DFT results

1. BaHgSnS4 in Ama2, Ba-site Pb, 1 out of 4: DFT (r2SCAN) ΔE_sub 4.2 eV
2. Ba3Mg2In7 in C2/m, neutral vacant In site (7-fold site), 36-atom supercell, elemental reference states: vdW-DF (remark: doubtful: it includes the strain energy of another functional's geometry) formation enthalpy 0.6 eV
3. Ru2CoAl3 in P4/nmm, (100) surface, 6.2 Å film: hybrid DFT (HSE06) DOS within ~0.2 eV of EF 0.280 states/eV per atom, near-EF spin polarization 23.25 %, largest local spin magnetic moment μ_spin 1.767 μ_B
4. Mg2Cd4Se5Te in Cm: PET-OMAD-S (machine-learned potential) E_f -0.7 eV/atom
5. Sr2CuGe2 in C2/m, (001) surface, 9.9 Å film: DFT (r2SCAN) WF 2.8 eV
6. KClF6 (11-20) in R-3, d_slab = 11.2 Å: PBEsol+D3(BJ) (remark: doubtful: it includes the strain energy of another functional's geometry) γ_surf 0.1 J m⁻²
7. cadmium metastannate (CdSnO3) in Pnma, (100) surface plane, d_slab = 8.4 Å: r2SCAN+D3(BJ)-ATM ionization potential 6.7 eV
8. ZrBrCl in R3m, sheet, 2 layers: r2SCAN+D3(BJ) directional harmonic mean hole mass ⟨1/mh*⟩⁻¹ 0.451 m₀
9. Co8Si (110) in I4/mmm, d_slab = 15.6 Å: DFT (r2SCAN) ⟨dNN⟩ 2.448 Å, film thickness t from the outermost nuclear positions 13.94 Å, shortest interatomic contact 2.439 Å
10. Ca4Zn3In in I4/mmm, (100) surface, 5.2 Å film: DFT (LDA) WF 2.2 eV
11. InGa3P2Sb2 in C2: MS2 (remark: doubtful: it includes the strain energy of another functional's geometry) E_f -0.2 eV/atom
12. W2Mo3S9Se in Cm, sheet, 2 layers: TASK calculated E_gap 1.4 eV
13. ScAlN2 in Pmc2_1, neutral vacant Al site, 32-atom supercell: DFT (PBEsol) average outward displacement of the defect's nearest neighbors 0.411 Å, displacement d_max of the most displaced host atom 0.767 Å
14. RbK3Au2P2 in Pm: DFT (PBEsol) calculated max. energy gap near EF 0.806 eV, calculated HOMO-LUMO gap 0.806 eV
15. LaScNi2Ga2 in P-3m1, (11-20) surface, 8.5 Å film: SG4 DOS within ~0.2 eV of EF 0.973 states/eV per atom
16. LaAgInGa (110) in F-43m, d_slab = 12.6 Å: HSE12+SOC WF 3.7 eV
17. NbVCu2Ge4 in P4mm: vdW-DF3-opt1 DOS within ~0.4 eV of EF 0.330 states/eV per atom
18. Pb6S5Te (110) in P2/m, d_slab = 3.7 Å: DFT (PBEsol) γ_surf 0.5 J m⁻²
19. Zr2Br3ClI4 in P1: r2SCAN+D3(BJ) directional harmonic mean hole mass ⟨1/mh*⟩⁻¹ 0.756 m₀, enthalpy of mixing ΔH_mix from the C2/c end members ZrBr2I2 and ZrCl2I2 0.621 meV atom⁻¹
20. Ta4AlGe in P4/mcc, Nb substituting for Ta, 1 in 16: DFT (LDA) (remark: doubtful: it includes the strain energy of another functional's geometry) ΔE_sub -0.1 eV
21. Pt3Au in R-3m: DFT (PBEsol) (remark: doubtful: it relaxed to a cell whose proportions differ from the given one's by over 8%) DOS within ~0.4 eV of EF 1.160 states/eV per atom
22. dicobalt boride (Co2B) in I4/mcm: DFT (r2SCAN) DOS within ~0.4 eV of EF 0.657 states/eV per atom, near-EF spin polarization -60.71 %, largest local spin magnetic moment μ_spin 1.398 μ_B [experiment: ordered moment 0.76 μB (tetragonal I4/mcm, for Co, magnetization)]
23. Ag2Cr3TaS8 in R-3m: mBEEF DOS within ~0.4 eV of EF 0.099 states/eV per atom, near-EF spin polarization 12.31 %, largest local spin magnetic moment μ_spin 3.045 μ_B
24. CoNi4Al3 in Cmmm: DFT (LDA) (remark: doubtful: it includes the strain energy of another functional's geometry) E_f -0.5 eV/atom